Calculated properties

## NiO8Cl2, 2D slab
DFT-PBEsol results
largest on-site spin moment: 1.578 μB

## WVTaN3 (space group Amm2, no. 38), uniaxial ε_[001] = +2.4%, ε_⊥ = 0
TPSS results
theoretical E_g: 0.00 eV

## VHfS4 (space group P21/c, no. 14)
DFT-PBEsol results
calculated density: 5.317 g/cm^3
mean nearest-neighbour distance: 2.351 Å
a-axis lattice constant: 6.404 Å
unit-cell edge length b: 6.087 Å
cell length c: 6.323 Å
lattice parameter β (conventional cell): 115.0 degrees

## NiAs-type CrSb (space group P63/mmc), spins ferromagnetic
DFT-PBE results
magnetic moment per atom: 1.37 Bohr magnetons per atom

## Ag2MnSnS4 (space group I-42m), -1% biaxial strain in the (001) plane
DFT-PBEsol results
remark: doubtful
N(E) within ~0.2 eV of E_F: 0.091 states/eV per atom
spin polarisation in the vicinity of the Fermi level: 22.29 %

## Pd5Pt4Fe2Mn (space group Pmmm, no. 47), in the MnFe2Pt4Ni5 lattice
DFT-PBEsol results
N(E) within ~0.4 eV of E_F: 0.905 states/eV per atom
spin polarisation in the vicinity of the Fermi level: -21.35 %
largest on-site spin moment: 3.479 μB

## PbO (space group Fm-3m, no. 225)
optB88-vdW results
cell volume per atom: 18.4 Å³/atom
experiment: PbO (P4/nmm): volume 19.68 Å³/atom (77 K, diffraction)

## GeSi2N4 (space group Pm), -2.4% biaxial strain in the (001) plane
PET-OMat-S (machine-learned potential) results
cell volume per atom: 10.9 Å³/atom

## NbTaCN (space group P3m1, no. 156), (0001) biaxial strain, ε = -0.5%
DFT (LDA) results
theoretical E_g: 0.00 eV

## Re3P (space group I-42m, no. 121)
DFT (LDA) results
remark: doubtful: it includes the strain energy of another functional's geometry
formation energy: -0.08 eV atom⁻¹

## WS3 (space group Pm-3m, no. 221), +2.4% biaxial (111) strain at constant perpendicular cell length
rev-vdW-DF2 results
remark: without LO-TO splitting
highest phonon wavenumber at q = 0 (without LO–TO splitting): 329 cm⁻¹

## Al6Sb5As (space group Pm), +1.5% uniaxial strain along [100]
DFT (LDA) results
theoretical E_g: 0.64 eV

## 8H-SiC (space group P63mc), +0.75% uniaxial strain along [11-20]
optB86b-vdW results
theoretical E_g: 1.74 eV
experiment: unstrained SiC (8H, P63mc): band gap 2.86 eV (indirect, exciton gap)

## InAl5N6 (space group P31m, no. 157), (0001) biaxial strain, ε = -1.5%
DFT-PBE results
cell volume per atom: 11.2 Å³/atom

## CoSi (space group Fm-3m, no. 225)
DFT-PBEsol results
N(E) within ~0.2 eV of E_F: 0.714 states/eV per atom
mean Fermi speed: 4.489 10⁵ m/s
total energy with respect to the P213 structure: 760.7 meV per atom

## Cu3SSe2 (space group Cmcm, no. 63)
DFT-HSE06 results
theoretical E_g: 0.00 eV

## MoNbN2 (space group P63/mmc, no. 194)
PET-OMAD-S (machine-learned potential) results
formation energy: -0.93 eV atom⁻¹

## GaAg4Fe2Si (space group R-3m, no. 166)
DFT-PBE results
N(E) within ~0.2 eV of E_F: 0.981 states/eV per atom
spin polarisation in the vicinity of the Fermi level: -71.13 %
largest on-site spin moment: 2.833 μB

## MgHf2Nb (space group Pmm2)
SevenNet-0 (machine-learned potential) results
formation energy: 0.20 eV atom⁻¹

## ZrAl2SrO6 (space group R32, no. 155)
DFT-r2SCAN results
calculated density: 5.343 g/cm^3
mean nearest-neighbour distance: 1.958 Å
a-axis lattice constant: 5.262 Å
cell length c: 12.78 Å
average of the 12 shortest interatomic distances from the Sr site: 2.653 Å

## Ag2SrSi2 (space group I4/mmm, no. 139), P = 1 GPa
DFT-PBEsol results
N(E) within ~0.2 eV of E_F: 0.293 states/eV per atom

## NiTaSi (space group F-43m, no. 216)
MACE-MPA-0 (machine-learned potential) results
cell volume per atom: 14.9 Å³/atom

## Al4GaInN6 (space group P3m1, no. 156)
DFT-PBE results
directionally averaged hole effective mass (harmonic mean): 0.770 m_0

## AlTa (space group P-6m2, no. 187)
PET-OMat-S (machine-learned potential) results
cell volume per atom: 17.2 Å³/atom